With r2SCAN+rVV10 on rescaled r2SCAN geometries, we obtain for CoTi (Pm3̄m) (remark: run without spin, though r2SCAN and PBEsol would make the crystal ferromagnetic) an energy of formation of -0.3 eV/atom. Measurements on it find a formation enthalpy of -82.6 kJ/mol, or -0.428 eV/atom (298 K, direct synthesis calorimetry).